DFT results

r2SCAN meta-GGA predicts that LuAl (space group Pm-3m) has a bulk elastic modulus of 73 GPa.
r2SCAN meta-GGA gives 2H-tungsten(IV) sulfide (space group P6_3/mmc) a shear elastic modulus of 32 GPa and an elastic modulus (E) of 77 GPa. When WS2 (P63/mmc) is measured, the Young's modulus is 302.4 GPa (monolayer).
r2SCAN meta-GGA predicts that BaSr2Ag3P3 (space group P6_322) has a theoretical E_gap of 0.61 eV.
r²SCAN+rVV10 gives CuNiS6 (space group P2_12_12) a maximum on-site magnetic moment of 0.84 Bohr magnetons, a saturation magnetisation μ_0M_s of 0.00 T, a magnitude of the spin polarisation of the Fermi-level density of states of 0.0 % and a min(E_non-FM) − E_FM of -4 meV per magnetic atom.
DFT (PBE) gives Y2CoZn (space group Fm-3m) a density of 6.02 g/cm^3, an energy above the lowest-energy combination of other phases of 56 meV atom⁻¹, a cohesive energy per atom of 3.85 eV per atom and a DOS at E_F of 0.59 per eV per atom.
r²SCAN+U gives SrLa2Fe2O7 (space group I4mm) a volume per atom of 13.0 A^3/atom.
DFT (PBE) gives BeAl2C2 (space group P6_3/mmc) a shear elastic modulus of 133.9 GPa and an elastic modulus (E) of 317 GPa.
HSE06 hybrid DFT gives KLaW2O8 (space group I-4) a magnetic moment of 0.00 Bohr magnetons per atom.
r2SCAN meta-GGA gives RbBa2InS4 (space group Ama2) a heat of formation of -1.72 eV per atom.
r²SCAN+rVV10 predicts that Pb3PO2F7 (space group Amm2) has a density of 7.19 g/cm^3, an energy above the lowest-energy combination of other phases of 21 meV atom⁻¹ and a cohesive energy per atom of 4.44 eV per atom.
r2SCAN meta-GGA gives Cs2MgPdBr6 (space group Fm-3m) a heat of formation of -1.43 eV per atom.
r2SCAN meta-GGA predicts that ferric sulphate (space group R-3) has a theoretical E_g^dir of 2.06 eV.
r²SCAN+rVV10 gives MnAs2S4 (space group C2/c) a heat of formation of -0.38 eV per atom.
DD-r²SCANH with spin-orbit coupling predicts that Na2PdS2 (space group Cmc2_1) has a theoretical E_gap of 2.39 eV.
DFT (PBE) gives GdCu3S3 (space group R-3) a magnetic moment of 0.00 Bohr magnetons per atom.
r²SCAN+U gives Cr3TiV2O12 (space group P1) a heat of formation of -2.44 eV per atom.
DFT (PBEsol) predicts that MgCoB (space group P4/nmm) has a density of 4.55 g/cm^3 and a DOS at E_F of 0.21 per eV per atom.
r2SCAN meta-GGA predicts that LaGaOSe2 (space group Pca2_1) has a density of 5.76 g/cm^3, an energy above the lowest-energy combination of other phases of -12 meV atom⁻¹ and a cohesive energy per atom of 4.99 eV per atom.
r2SCAN meta-GGA gives KNa2CoO4 (space group I-42m) a theoretical E_g^dir of 1.41 eV.
r²SCAN+rVV10 gives MoTeSe (space group P3m1) a heat of formation of -0.50 eV per atom.
r²SCAN+U+rVV10 gives vanadium trifluoride (space group Pnma) a volume per atom of 12.4 A^3/atom. In experiments on VF3 (R-3c), the volume is 12.95 Å³/atom (diffraction).
r2SCAN meta-GGA predicts that Pt5In4Al2 (space group P3m1) has a density of 12.69 g/cm^3, an energy above the lowest-energy combination of other phases of 152 meV atom⁻¹, a cohesive energy per atom of 4.75 eV per atom and a DOS at E_F of 0.29 per eV per atom.
r2SCAN meta-GGA predicts that Sr3Mn2O7 (space group I4/mmm) has a theoretical E_g^dir of 1.14 eV.
r²SCAN0 gives Cs3NaLiF5 (space group Cm) a theoretical E_gap of 8.86 eV.